DFT (PBE) gives HfGeTi2O8 (P422) (at 20 GPa) a lattice constant a of 4.849 Å, a lattice constant c of 4.760 Å, a density of 7.043 g/cm³, a mean distance to the nearest neighbour of 1.902 Å, a shortest distance from Hf to its first shell of neighbours of 2.126 Å and a longest distance from Hf to its first shell of neighbours of 2.126 Å.
PBE+D3(BJ) gives the hafnium tin fluoride HfSnF₈ (No. 3) a mean distance from the F site to its first shell of neighbours of 2.067 Å.
r2SCAN meta-GGA predicts that YLaSiGeO₇ (No. 1) (+3.6% biaxial strain parallel to (010)) has an electron effective mass of 0.51 electron masses.
DFT-LDA predicts that AlB2P3 (Fmm2) has a formation energy of 0.16 eV per atom.
PET-OMat-S+D3(BJ) (machine-learned potential) predicts that BaMg2P2 (P-3m1) (+2.25% biaxial strain in the (0001) plane) has a volume of 25.2 Å³ per atom.
DFT (PBEsol) gives the titanium aluminum oxide Ti₃AlO₆ (No. 146) (with the lattice vectors of Ti₃GaO₆) a mean distance to the nearest neighbour of 1.959 Å and a mean distance from the Al site to its 6 nearest neighbours of 1.942 Å.
DFT (PBEsol) gives the cobalt platinum nickel silicide CoPt₂Ni₃Si₆ (No. 99) (-1% biaxial strain parallel to (001)) a volume of 12.2 Å³ per atom.
r2SCAN meta-GGA predicts that stumpflite (PtSb) (relaxed from P63/mmc) has a volume of 20.9 Å³ per atom. Experiment gives PtSb (P63/mmc) a volume of 20.10 Å³/atom (diffraction).
DFT-LDA predicts that an ultrathin sheet of HfZrSeS₃O₂ (biaxial strain ε∥ = +1%) (remark: doubtful) has an electron affinity of 4.31 eV.
r2SCAN meta-GGA predicts that the barium tantalum titanium oxide Ba₃TaTi₂O₉ (No. 123) (+2% biaxial strain parallel to (001)) has a volume of 13.5 Å³ per atom.
HSE06@PBE predicts that Hf₃Si₃N₈ (No. 174) has a computed smallest direct gap of 3.568 eV.
LAK predicts that the manganese nickel gold antimonide Mn₂NiAuSb₂ (No. 160) has a computed band gap of 0.00 eV.
DFT (PBE) predicts that an ultrathin sheet of In₂PBr has a computed smallest direct gap of 0.986 eV.
PET-MAD-S 1.6 (machine-learned potential) predicts that ordered Zr₀.₅Ti₀.₅O₂ (No. 115) (pressurized to 6 GPa) has a volume of 10.3 Å³ per atom.
DFT (PBEsol) gives the lead niobium oxide PbNbO₃ (No. 221) a formation energy of -2.06 eV per atom.
PET-MAD-S 1.6 (machine-learned potential) predicts that TaW₃Ge₂Si₆ (No. 8) has a shear modulus (Hill average) of 156.4 GPa and a Young's modulus (Hill average) of 364.0 GPa.
DFT-LDA predicts that the vanadium platinum selenide VPt₂Se₆ (No. 164) (with the lattice vectors of VSn₂Se₆) has a density of states within about 0.2 eV of the Fermi level of 0.354 states/eV per atom, a spin polarisation near the Fermi level of 81.46 % and a largest spin moment on one atom of 1.469 μB.
MACE-MPA-0 (machine-learned potential) gives the gold copper oxide AuCuO (No. 67) (remark: doubtful: it relaxed to a cell whose proportions differ from the given one's by over 8%) a highest zone-centre vibration of the computed cell of 545.3 cm⁻¹.
DFT (PBEsol) predicts that Cu₂SeSO₈ (No. 38) (-3% biaxial strain parallel to (001)) has a magnetic moment of 0.17 μB per atom.
DFT (PBE) predicts that Mg₃Hg₃Se₅S (No. 8) (+1.5% biaxial strain parallel to (001)) has a volume of 28.6 Å³ per atom.
DFT (PBE) gives ordered Hf₀.₂₅Zr₀.₇₅O₂ (No. 121) (+1% uniaxial deformation along [001]) an energy relative to the unstrained cell of 0.712 meV/atom and a uniaxial stress, positive in tension of 2.335 GPa.
MACE-MPA-0 (machine-learned potential) predicts that ordered ZnSn₀.₅Si₀.₅O₃ (No. 146) has a formation energy of -1.91 eV per atom.
HSE06@PBE predicts that CdGa₂GeN₄ (No. 82) (-1.5% biaxial strain parallel to (001)) has a computed band gap of 2.13 eV.
DFT (PBEsol) gives the chromium molybdenum oxide CrMoO₆ (No. 123) (remark: doubtful) a formation energy of -1.60 eV per atom.
DFT (PBE) gives MgZnTe2 (P-4m2) (+2.4% biaxial strain in the (110) plane, other dimensions held) a computed band gap of 1.26 eV.
PBE+D3(BJ) predicts that ordered Hf₀.₅Zr₀.₅Cl₄ (No. 3) (+2% biaxial strain parallel to (100)) (remark: doubtful) has a hole mass (harmonic mean over directions) of 2.139 m_e.
DFT (PBE) predicts that the scandium ruthenium phosphide ScRuP (No. 189) (-2% biaxial strain parallel to (0001)) has a density of states within about 0.2 eV of the Fermi level of 0.335 states/eV per atom, an energy relative to the unstrained cell of 13.09 meV/atom and a mean in-plane stress, positive in tension of -7.055 GPa.
r2SCAN meta-GGA gives the scandium aluminum nitride Sc₄Al₃N₇ (No. 166) (-1.5% biaxial strain parallel to (0001)) a volume of 9.8 Å³ per atom.
DFT (PBE) predicts that the cadmium telluride CdTe (No. 194) has a volume of 29.1 Å³ per atom. Experimentally, CdTe (F-43m) has a volume of 34.01 Å³/atom (diffraction).
SevenNet-0 (machine-learned potential) predicts that the strontium ruthenium tin oxide Sr₂RuSnO₆ (No. 87) (+1.6% uniaxial deformation along [001]) has a volume of 13.3 Å³ per atom.
WC gives the lead titanium tin oxide Pb₂TiSnO₆ (No. 123) (pressurized to 9 GPa) a computed band gap of 1.81 eV.
DFT (PBEsol) predicts that ordered MgSe₀.₅S₀.₅ (No. 186) has a formation energy of -1.31 eV per atom.